Within optPBE-vdW, a Pb$_{4}$SSe$_{2}$Te(110) slab (space group P4/mmm, tetragonal) (15.4 Å film) (remark: doubtful: it includes the strain energy of another functional's geometry) is found to have a surface formation energy of 0.23 J/m².
Within rVV10, bromine substituting for chlorine (site 2 of 3) in La$_{2}$H$_{2}$Cl$_{3}$I (space group P3m1, trigonal) (1 in 12) is found to have an energy of substitution of 0.37 eV.
Within SCAN+rVV10, the (001) surface of Pt2Cu (space group I4/mmm) (22.3 Å film) (remark: doubtful: it includes the strain energy of another functional's geometry) is found to have a surface formation energy of 2.43 J/m².
Within hybrid DFT (HSE06), hR24-WB$_{3}$ is found to have a DOS near E$_{F}$ (about ±0.4 eV) of 0.083 states/eV per atom.
MnIr$_{2}$Ga$_{4}$ (space group C2/m, monoclinic) was studied in hybrid DFT (HSE06), where its total magnetic moment per atom equals 0.51 Bohr magnetons per atom.
A neutral Sc vacancy (14-fold site) in Sc3PdO (space group Cmcm) (30-atom cell) was studied in DFT (r2SCAN), where its maximum host-atom displacement equals 0.191 angstrom.
Zr3Ag5 (space group P4/mmm) was studied in DFT (r2SCAN), where its V/N equals 19.5 A^3/atom.
Within DFT (PBEsol), SrNiSi$_{2}$ (space group R$\bar{3}$m, rhombohedral) is found to have a DOS near E$_{F}$ (about ±0.2 eV) of 0.323 states/eV per atom, a mean Fermi velocity ⟨v$_{F}$⟩ of 6.305 10⁵ m/s, a Hill-averaged shear modulus G$_{H}$ of 51.78 GPa, a Hill-averaged Young's modulus of 129.6 GPa, a single-crystal elastic constant C11 of 197.9 GPa and a single-crystal elastic constant C12 of 71.35 GPa.
an AlN(110) slab (space group P4$_{2}$/mnm, tetragonal) (13.1 Å film) was studied in HSE12s, where its calculated E$_{g}$^dir equals 3.854 eV. Measurements on AlN (F-43m) find a smallest direct gap of 5.93 eV (film, spectroscopic ellipsometry).
Antimony substituting for tin (8-fold site) in Sr$_{5}$Sn$_{3}$ (space group Fmmm, orthorhombic) (1 in 12) was studied in DFT (r2SCAN), where its unit cell dimension a equals 12.18 angstrom, its lattice constant b equals 12.18 angstrom, its c-axis length equals 16.31 angstrom, its average distance from the dopant site to its 8 nearest neighbors equals 3.661 angstrom and its atomic volume change ΔΩ/Ω$_{0}$ equals -0.469 %.
Within DFT (LDA), Y substituting for In (site 2 of 2) in bixbyite In2O3 (space group Ia-3) (1 in 16) is found to have a calculated widest gap in the density of states around E$_{F}$ of 1.183 eV and a calculated electronic gap between occupied and empty levels of 1.183 eV. In experiments on In2O3 (Ia-3), the optical gap is 3.75 eV (direct, undoped).
Palladium substituting for nickel (next to 3 Al, 1 Cu, 3 Ni and 4 Ti) in Ti$_{2}$Ni$_{3}$CuAl$_{2}$ (space group P3m1, trigonal) (1 in 12) was studied in PET-OMat-S (machine-learned potential), where its energy of substitution equals -0.13 eV.